Simulation summary

1. TiN: rev-vdW-DF2 V/N 9.5 Å³/atom [expt.: volume = 9.49 Å³/atom (diffraction)]
2. Nb3In (Pm-3n): r²SCAN V/N 18.7 Å³/atom [expt.: volume = 18.64 Å³/atom (diffraction)]
3. AlScN2 (R-3m): GGA-PBEsol V/N 9.8 Å³/atom
4. NbTiHf2N4 (I-4m2): SevenNet-l3i5 (machine-learned potential) V/N 11.1 Å³/atom
5. Al3Sr2BaSi3H3 (R3): PET-OMAD-S (machine-learned potential) V/N 19.1 Å³/atom
6. Al2AsP (P-4m2), 1 + 1 superlattice: PET-OMat-S+D3(BJ) (machine-learned potential) V/N 21.5 Å³/atom
7. diamond cubic Sn, under an applied pressure of 6 GPa: PET-OMAD-S (machine-learned potential) V/N 31.1 Å³/atom [expt.: Sn (Fd-3m) at ambient pressure: volume = 34.19 Å³/atom (diffraction)]
8. cubic perovskite RbMgF3 (Pm-3m): GGA-PBEsol V/N 13.3 Å³/atom
9. zinc-blende SiGe (F-43m), -0.5% biaxial strain in the (001) plane: r²SCAN V/N 21.2 Å³/atom
10. Li2Zn2PN (P-4m2): PET-OMAD-S (machine-learned potential) V/N 12.3 Å³/atom
11. Cu2O (Pn-3m), +1.5% uniaxial strain along [001]: GGA-PBEsol V/N 12.6 Å³/atom [expt.: unstrained Cu2O (Pn-3m): volume = 12.97 Å³/atom (diffraction)]
12. TaHfC2 (P4/nmm): GGA-PBE V/N 11.9 Å³/atom
13. 6H-SiC, uniaxial [0001] strain of +1.5%: GGA-PBEsol V/N 10.5 Å³/atom [expt.: unstrained SiC (6-layer polytype, P63mc): volume = 10.36 Å³/atom (diffraction)]
14. TaVC (P3m1): PET-OMat-S (machine-learned potential) V/N 12.5 Å³/atom
15. wurtzite CdS: GGA-PBEsol V/N 24.8 Å³/atom [expt.: volume = 25.12 Å³/atom (diffraction)]
16. CdCl2-type CdBr2, uniaxial [11-20] strain of +3%: PBE+D3(BJ) V/N 29.4 Å³/atom